Computed values

GFN1-xTB (tight binding) gives Pb$_2$SeTe [P4/mmm] (-0.75% axial strain in the [110] direction) a lowest optical phonon at the zone centre (negative if imaginary) of -76.01 cm⁻¹. Tersoff (force field) gives 2H-carborundum [P6$_3$mc] (-0.8% isotropic strain within the (10$\bar{1}$0) plane) a volume of 10 Å³ per atom. As measured, unstrained SiC (P63mc) has a volume of 10.34 Å³/atom (diffraction). DFT-LDA gives PbSb$_2$Te$_4$ [R$\bar{3}$m] (+4.5% biaxial strain in (0001), no Poisson relaxation) an energy relative to the unstrained cell of 38.33 meV/atom and a mean in-plane stress, positive in tension of 3.908 GPa. DFT (PBE) gives CaCd2As2 [P-3m1] (-0.5% biaxial strain in the (0001) plane) a volume of 25 Å³ per atom. Measurements on unstrained CaCd2As2 (P-3m1) find a volume of 23.99 Å³/atom (diffraction). PET-OMAD-S+D3(BJ) (machine-learned potential) predicts that Al$_5$P$_3$As$_2$ [I$\bar{4}$m2] (remark: without LO-TO splitting) has a highest zone-center phonon frequency of 470 cm⁻¹. MACE-MPA-0 (machine-learned potential) predicts that Ru$_3$IrO$_8$ [Cmmm] has a bulk modulus of 241 GPa. MS2 gives SiO2 [P6422] (+1.5% biaxial strain in the (0001) plane) a mean electron effective mass of 0.51 electron masses. Experimentally, SiO2 (amorphous) has an electron mass of 0.5 m_e (film, tunnelling effective mass, thermally grown thin oxide, Fowler-Nordheim tunnelling). MACE-MPA-0 (machine-learned potential) gives Al$_2$GaLuO$_6$ [R3] an elastic constant C44 of 89.31 GPa, a Poisson's ratio (Hill average) of 0.282, a longitudinal speed of sound in a polycrystal of 6.833 km/s, a transverse speed of sound in a polycrystal of 3.764 km/s and an elastic Debye temperature of 579.8 K. PET-OMat-S (machine-learned potential) gives Hg$_2$AsCl [R3m] (remark: without LO-TO splitting) a highest zone-center phonon frequency of 187 cm⁻¹. EAM (force field) predicts that MoAl5 [P6322] (-2% uniaxial strain along [0001]) has an energy relative to the unstrained cell of 1.709 meV/atom and a uniaxial stress, positive in tension of -1.649 GPa. DFT (PBEsol) gives GaInYN$_3$ [C2/m] a calculated smallest direct gap of 0.892 eV. GW (G0W0@PBEsol) predicts that AlInO$_3$ [P6$_3$/mmc] has a calculated smallest direct gap of 4.447 eV. DFT-LDA gives SnSi$_4$C$_5$ [Imm2] (-0.5% isotropic strain within the (001) plane) a mean electron effective mass of 0.30 electron masses. DFT (PBEsol) gives cadmium thioindate (CdIn$_2$S$_4$) [Ama2] a formation energy of -0.6 eV per atom. SevenNet-0 (machine-learned potential) predicts that Co2CO [P-6m2] (remark: without LO-TO splitting) has a highest zone-center phonon frequency of 439 cm⁻¹. MACE-MPA-0 (machine-learned potential) predicts that AuAgHg2 [Pmm2] has a shear modulus (Hill average) of 9.69 GPa, a Young's modulus (Hill average) of 27.80 GPa, a Poisson's ratio (Hill average) of 0.435, a longitudinal speed of sound in a polycrystal of 2.412 km/s, a transverse speed of sound in a polycrystal of 0.818 km/s and an elastic Debye temperature of 101.6 K. MACE-MPA-0 (machine-learned potential) gives W$_2$Ta [I4/mmm] a formation energy of -0.1 eV per atom. RPBE predicts that Hf3ZrO8 [P-4m2] (at 12 GPa) has a calculated band gap of 4.4 eV. r2SCAN meta-GGA predicts that calcite-type strontium carbonate (+1.5% axial strain in the [1$\bar{1}$00] direction) has a calculated smallest direct gap of 5.461 eV. DFT-LDA predicts that a freestanding sheet of CuC$_2$N$_2$Se$_2$ (lattice parameters set to CuC$_2$N$_2$S$_2$ values) has a density of states within about 0.2 eV of the Fermi level of 0.425 states/eV per atom. GFN1-xTB (tight binding) gives γ-trisilicon tetranitride (-0.8% isotropic strain within the (110) plane) a volume of 9 Å³ per atom. In experiments on unstrained Si3N4 (P63/m), the volume is 10.39 Å³/atom (200 K, diffraction). r²SCAN+rVV10 gives orthorhombic NbWTe4 [Pmn2_1] (+2.4% biaxial strain parallel to (100)) a density of states within about 0.4 eV of the Fermi level of 0.369 states/eV per atom. SevenNet-l3i5+D3(BJ) (machine-learned potential) gives 3R-moly disulfide (+1.5% [0001]/[11$\bar{2}$0] shear strain) an energy relative to the unstrained cell of 0.163 meV/atom and a shear stress of 0.196 GPa. optB88-vdW gives GePtS$_2$Se$_2$ [P3m1] (+3% biaxial strain in (0001), no Poisson relaxation) (remark: doubtful: the average over energy may be far from the value at the Fermi level itself, and can even change the other way) a density of states within about 0.4 eV of the Fermi level of 0.193 states/eV per atom.